DFT results

[LAK] cubic SnSi3C4 (space group P-43m): V/N = 12 Å^3/atom
[PBE+D3(BJ)] rhombohedral Al2SeS (space group R3m): V/N = 23 Å^3/atom
[PET-OMat-S (machine-learned potential)] hexagonal LaPt5 (space group P6/mmm): V/N = 19 Å^3/atom; vs observed: volume = 18.42 Å³/atom (diffraction)
[DFT (PBEsol)] rhombohedral K2ZnS2O6 (space group R-3m): V/N = 13 Å^3/atom
[DFT-LDA] MnFeCl4 (space group C2/m): V/N = 20 Å^3/atom
[DFT (PBEsol)] alpha-lithium metagallate: V/N = 9 Å^3/atom; vs observed: LiGaO2 (Pna21): volume = 10.75 Å³/atom (diffraction)
[DFT (PBEsol)] CsCl-type LiAg (space group Pm-3m): V/N = 15 Å^3/atom; vs observed: volume = 15.90 Å³/atom (diffraction)
[DFT (PBE)] In2Ga4ScAlO12 (space group P1): V/N = 12 Å^3/atom
[MACE-MPA-0 (machine-learned potential)] cubic CsBiO3 (space group Pm-3m): V/N = 18 Å^3/atom
[DFT (PBE)] tetragonal ScTiN2 (space group P4/mmm): V/N = 10 Å^3/atom
[PET-OMAD-S (machine-learned potential)] KF (space group Fm-3m): V/N = 19 Å^3/atom; vs observed: volume = 19.11 Å³/atom (diffraction)
[PET-OMat-S (machine-learned potential)] La2Cu2In (space group P4/mbm): V/N = 24 Å^3/atom; vs observed: volume = 24.39 Å³/atom (diffraction)